Simulation summary

- TaNCl (R-3m): r2SCAN+rVV10 magnetic moment per atom 0.00 μB/atom
- TiNb₃S₆ (Pm, #6), (101̄)-oriented surface: r²SCAN ΔE_H* (r2SCAN) 0.56 eV
- CdZnBe₃S₅ (P1, #1): HSE06 calculated band gap 4.18 eV
- Ba₂TcO₅ (Pnma, #62): r²SCAN bulk modulus B_0 84 GPa
- As₇Cl₃ (P3̄, #147): r2SCAN+rVV10 calculated band gap 0.83 eV
- RbTaO₃ (R3m, #160): HSE06 calculated band gap 4.01 eV
- Zn3WN4 (Pmn21): r²SCAN elastic shear modulus 67 GPa, Young's modulus (Y) 176 GPa
- Mg₂TlSn₂As₅ (C222₁, #20), (100)-oriented surface: r2SCAN+rVV10 ionization potential 3.78 eV
- MgNiIn₄Al₄F₃₀ (P1̄, #2): r2SCAN+rVV10 elastic shear modulus 38 GPa, Young's modulus (Y) 88 GPa
- Sc₄Zr₂Ti₃Al₁₉ (P4/mmm, #123): r²SCAN elastic shear modulus 78 GPa, Young's modulus (Y) 186 GPa
- Ce₇Y₂Pt₂Pa₂O₂₄ (Immm, #71), (123)-oriented surface, on: cation: r2SCAN+U (remark: with the H2O split) adsorption energy for H₂O bound to a cationic metal or metalloid centre -1.87 eV, relative energy of adsorption ΔE_ad(H₂O) − ΔE_ad(NH₃) at a surface metal or metalloid ion 0.51 eV
- GeSi₁₃C₁₄ (Pmm2, #25): r2SCAN+rVV10 bulk modulus B_0 227 GPa
- RbK₂VO₄ (P2₁3, #198): r²SCAN magnetic moment per atom 0.00 μB/atom
- RuIrP₂ (P2₁/m, #11): r²SCAN magnetic moment per atom 0.00 μB/atom
- Hf₃Pt₁₂In (P4/mmm, #123): r²SCAN crystal density 19.33 g/cm^3, formation energy with respect to competing phases -2 meV atom⁻¹, energy of cohesion 6.61 eV/atom, electronic density of states at the Fermi level N(E_F) 0.29 per eV per atom
- CdZnGaAsS₂ (P3m1, #156): r²SCAN donor level depth E_C − E_D (hydrogenic model) 14.6 meV, orbit radius of a donor electron in the hydrogenic model 45.9 angstrom, static dielectric constant for point-charge screening 10.7
- La₄GeN₃ (P2₁/m, #11): r²SCAN elastic shear modulus 38 GPa, Young's modulus (Y) 101 GPa
- Cu2MgSiSe4 (I-42m): r2SCAN+rVV10 elastic shear modulus 26 GPa, Young's modulus (Y) 69 GPa
- Bi2Zr6O15 (P21): r²SCAN elastic shear modulus 61 GPa, Young's modulus (Y) 156 GPa
- Ni6AuGe (P4/mmm): r²SCAN highest magnetic moment on any atom 0.64 μB, J_s 0.33 T, absolute spin polarisation at the Fermi level 65 %, ferromagnetic stabilization energy relative to the lowest competing magnetic order 22 meV per magnetic atom
- ordered Ge₀.₅Si₀.₅B₃ (Imma, #74), (010)-oriented surface: r²SCAN vacuum work function 4.32 eV
- Fe₂Co (I4/mmm, #139): r²SCAN cell volume per atom 11.5 Å3/atom
- NaPtGa₂ (Cmcm, #63): r2SCAN+rVV10 cell volume per atom 17.7 Å3/atom
- Li₄Hg₂₉Mn₂Se₃₂ (Cmm2, #35): r2SCAN+rVV10 cell volume per atom 27.8 Å3/atom
- MgSiO₃ (P1̄, #2): r²SCAN crystal density 3.07 g/cm^3, formation energy with respect to competing phases 42 meV atom⁻¹, energy of cohesion 6.01 eV/atom [measured: MgSiO3 (phase not stated): density = 3.19 g/cm³ (monoclinic)]
- AgVF₆ (R3̄, #148): HSE06 calculated smallest valence-to-conduction band separation at the same k-point 3.02 eV
- W₁₄Os₃Ir₁₅ (Pm, #6): RPBE (remark: −1.14 eV on another face) DFT (RPBE) adsorption energy for N* -0.66 eV
- SiO₂ (P2/m, #10): r2SCAN+rVV10 cell volume per atom 14.7 Å3/atom [measured: SiO2 (P3221): volume = 12.55 Å³/atom (diffraction)]
- merenskyite (PdTe₂): rev-vdW-DF2, with faces that a learned potential relaxed and DFT didn't formation energy of a 5 nm nanoparticle from MLIP-relaxed slabs (no DFT relaxation) -0.215 eV/atom
- Ba₈Hf₆O₁₉ (P4/mmm, #123): r²SCAN magnetic moment per atom 0.00 μB/atom
- Rh5Cd2SiB2 (Pmmm): r²SCAN elastic shear modulus 79 GPa, Young's modulus (Y) 209 GPa
- Fe2P-type Mn₂P (P6̄2m, #189): r²SCAN calculated band gap 0.00 eV [measured: band gap = 0 eV (a metal, no gap)]